When tetragonal scheelite BiVO4 (+2% (001) biaxial strain) is calculated with HSE06, the calculated min. direct gap is 3.407 eV.
When chalcopyrite BeGeN2 (+0.8% (001) biaxial strain) is calculated with PBEsol, the calculated min. direct gap is 3.106 eV. Measurements on unstrained BeGeN2 (Pmc21) find a band gap of 4.9 eV (powder, diffuse reflectance).